With BEEF-vdW, we obtain for Mg2NiSO3 in Amm2, orthorhombic a heat of formation of -1.7 eV atom⁻¹.

Calculations on Mg2Y4MnCrB2 in I4/mmm, tetragonal with SCAN+rVV10 (remark: doubtful: it includes the strain energy of another functional's geometry) yield a heat of formation of -0.1 eV atom⁻¹.

Calculations on Ca3Pd in Pnma, orthorhombic with DFT (PBEsol) yield a heat of formation of -0.4 eV atom⁻¹.

Calculations on AgHg3BiO6 in R-3c, rhombohedral with BLYP (remark: doubtful: it includes the strain energy of another functional's geometry) yield a heat of formation of -0.3 eV atom⁻¹.

With r2SCAN meta-GGA, we obtain for FrRbK2BrCl3 in Pm, monoclinic a heat of formation of -2.2 eV atom⁻¹.

With PET-OMat-S+D3(BJ) (machine-learned potential), we obtain for Cd3ZnSTe2Se in Pm, monoclinic a heat of formation of -0.4 eV atom⁻¹.

Calculations on BaCaPb4 in Pnma, orthorhombic with r2SCAN meta-GGA yield a heat of formation of -0.5 eV atom⁻¹.

When MgCu2 (Fd-3m) is measured, the formation enthalpy is -34.79 kJ/mol (powder, solution calorimetry in liquid aluminium). With DFT (PBEsol), we obtain for MgCu2 in P6_3/mmc, hexagonal a heat of formation of -0.1 eV atom⁻¹.

Calculations on CoMoP2 in P6_3/mmc, hexagonal with DFT (PBEsol) yield a heat of formation of -0.7 eV atom⁻¹.

With SevenNet-0 (machine-learned potential), we obtain for Ba3Sr3La2In8 in I4/mmm, tetragonal a heat of formation of -0.5 eV atom⁻¹.

Calculations on ZrNbCGe in P-3m1, trigonal with HSE06 hybrid DFT (remark: doubtful: it includes the strain energy of another functional's geometry) yield a heat of formation of -0.8 eV atom⁻¹.

Calculations on YLu3S3O4 in Amm2 with r2SCAN meta-GGA yield a heat of formation of -3.1 eV atom⁻¹.